orthorhombic SnSiO4 [Cmmm], (010) plane strained biaxially by +1.5% by PBE0@PBE -> calculated E_gap 4.35 eV
monoclinic Si5GeN8 [Cc], [100] axis strained uniaxially by -2.4% by r²SCAN -> calculated E_gap 4.91 eV
tetragonal anhydrous lithium hydroxide [P4/nmm], [110] axis strained uniaxially by -1.6% by PBEsol+D3(BJ)-ATM -> calculated E_gap 4.28 eV
orthorhombic ZrTiTa2Si4 [Pmm2], in the ZrTiV2Si4 lattice by PBE -> calculated E_gap 0.00 eV
hexagonal PbZnS2 [P-6m2] by PBEsol -> calculated E_gap 0.92 eV
elpasolite cesium sodium lanthanum chloride by LDA -> calculated E_gap 4.98 eV
rhombohedral CdMnTe2 [R3m], at a pressure of 1.5 GPa by PBEsol0 -> calculated E_gap 2.18 eV [experiment: CdMnTe2 (alloy, F-43m) at ambient pressure: band gap = 2.1 eV (293 K, optical absorption edge)]
monoclinic WIr3O8 [C2/m], (100) plane strained biaxially by -1.5% by PBE -> calculated E_gap 0.00 eV